Computed values

ThTeS (#189) by DFT-r2SCAN => atomic volume 26.5 Å3/atom
AlGeTe (#166) by vdW-DF3-opt2 => atomic volume 28.2 Å3/atom
Mg8MoSn7Sb15Te (#1) by r2SCANh => atomic volume 34.2 Å3/atom
GeSbTe3 (#160) by r2SCAN+rVV10 => atomic volume 30.1 Å3/atom
Zr2(CN2)N2 (Immm) by DFT-r2SCAN => atomic volume 15.1 Å3/atom
Ni17CuSn4TeSe3 (#99) by DFT-r2SCAN => atomic volume 13.8 Å3/atom
Ca3Mg8RuRh3 (I4/mmm) by DFT-r2SCAN => atomic volume 19.8 Å3/atom
BaLa2NiO5 (P-421m) by r2SCAN+U => atomic volume 15.4 Å3/atom
SiC (#45) by DFT-HSE06 => atomic volume 10.8 Å3/atom; vs expt.: SiC (24-layer polytype, R3m): volume 10.37 Å³/atom (diffraction)
Sc2VC2 (#164) by DFT-r2SCAN => atomic volume 13.4 Å3/atom
Sr2Ti2As2OF2 (#139) by DFT-r2SCAN => atomic volume 17.8 Å3/atom
Ca2AsN3 (#36) by DFT-r2SCAN => atomic volume 15.1 Å3/atom
2H-AgAlO2 by DFT-PBEsol => atomic volume 11.0 Å3/atom; vs expt.: volume 11.09 Å³/atom (diffraction)
Zn2Ni11O13 (#71) by DFT-HSE06 => atomic volume 9.2 Å3/atom
NiPtGe (P4/nmm) by DFT-r2SCAN => atomic volume 13.6 Å3/atom
Be8BCl3F16 (#44) by DFT-r2SCAN => atomic volume 14.2 Å3/atom